Calculated properties

K3Br2I in I4/mmm / DFT-PBEsol / computed lowest direct bandgap: 3.942 eV
ScGaAl2N4 in P4mm, -3% uniaxial strain along [100], other dimensions held / hybrid DFT (HSE06) / computed lowest direct bandgap: 1.716 eV
AlBNP in P3m1, -3% biaxial strain in the (0001) plane / HSE06@PBE / computed lowest direct bandgap: 2.144 eV
CO2 (carbon dioxide) in P6222 / HSE06@PBE / computed lowest direct bandgap: 8.581 eV
double perovskite barium calcium tungstate in Fm-3m / HSE06@PBE / computed lowest direct bandgap: 4.671 eV; vs measured: Ba2CaWO6 (I4/m): band gap 3.6 eV (powder, diffuse reflectance)
Cd3SSe2 in R3, (0001) biaxial strain, ε = +3% / HSE06@PBE / computed lowest direct bandgap: 1.422 eV
SnHgSe2 in Cm / hybrid DFT (HSE06) / computed lowest direct bandgap: 0.850 eV
Ba2BiSbO6 in R-3, (10-10) biaxial strain, ε∥ = +1.6%, ε⊥ = 0 / HSE06@PBE / computed lowest direct bandgap: 3.990 eV